First-principles data

| Compound | Symmetry | Theory | R2SCAN gap with the coupling [eV] | experiment |
|---|---|---|---|---|
| monoclinic ordered GeTe0.2Se0.8 | C2/m | r2SCAN + SOC | 0.12 | - |
| PdP2O6 | Pmna | r2SCAN + SOC | 2.16 | - |
| Ga2TeSe2 | Cc | r2SCAN + SOC | 1.57 | - |
| tetragonal Rb2AgAlH6 | I4/mmm | r2SCAN + SOC | 1.60 | - |
| NaLiAc2Te4 | P2/m | r2SCAN + SOC | 1.60 | - |
| tetragonal K2NaMoO3F3 | P4_2nm | r2SCAN + SOC | 3.34 | - |
| LiHSO4 | P21/c | r2SCAN + SOC | 7.01 | - |
| orthorhombic NaLa2GaS5 | Cmc2_1 | r2SCAN + SOC | 1.65 | - |
| BaHfSeS2 | P4/mmm | r2SCAN + SOC | 0.73 | - |
| monoclinic Na2BaCeCl8 | P2/m | r2SCAN + SOC | 0.44 | - |
| PtO2 | R-3m | r2SCAN + SOC | 1.65 | PtO2 (P-3m1): band gap = 1.8 eV (nanostructure, quoted from Jin et al.) |
| hexagonal Ba4Ge3S9Cl2 | P6_3 | r2SCAN + SOC | 3.06 | band gap = 2.91 eV (hexagonal) |